First-principles data

| compound | symmetry | system | functional | remark | calculated band gap [eV] | observed |
|---|---|---|---|---|---|---|
| tetragonal PtS | - | single point on the r2SCAN geometry | r2SCANh | - | 1.52 | band gap = 1.4 eV (powder, diffuse reflectance) |
| monoclinic VLaO4 | - | single point on the r2SCAN geometry | PBE0 | - | 5.92 | optical gap = 3.4 eV (roughly, from a Tauc plot that assumes an indirect gap, at room temperature, by diffuse reflectance, on a polycrystal) |
| tetragonal Cd12Ge17B8O58 | P-4 | single point on the r2SCAN geometry | LC-ωPBE | - | 9.38 | Cd12Ge17B8O58 (phase not stated): band gap = 4.27 eV (powder) |
| cubic TbN | Fm-3m | - | revPBE | 4f levels left out | 0.07 | - |
| Na2Te | Fm-3m | - | MS2 | - | 2.69 | - |
| monoclinic KZn4B3O9 | P2/c | single point on the r2SCAN geometry | an optimally tuned hybrid with spin-orbit coupling | - | 6.60 | - |
| cubic BSb | F-43m | - | PBE+D3 | - | 0.73 | - |
| trigonal MnBr2 | P-3m1 | - | r2SCAN+rVV10 | - | 3.04 | MnBr2 (P-3m1): band gap = 5.1 eV (film, 2 layers, 1.7 K, scanning tunnelling spectroscopy) |
| orthorhombic Lu7CsS11 | Cmce | - | r2SCAN | - | 2.29 | - |
| orthorhombic ZnCu2SiS4 | Pmn21 | single point on the r2SCAN geometry | DD-r2SCANH with spin-orbit coupling | - | 2.87 | band gap = 3.1 eV (wurtz-stannite, indirect, E parallel to c, extrapolated to 0 K) |
| rock-salt AgCl | Fm-3m | - | PBE0 | - | 3.12 | band gap = 3.25 eV (0 K, indirect) |
| laurite (RuS2) | - | - | r2SCAN+D3 | - | 0.88 | band gap = 1.3 eV (indirect) |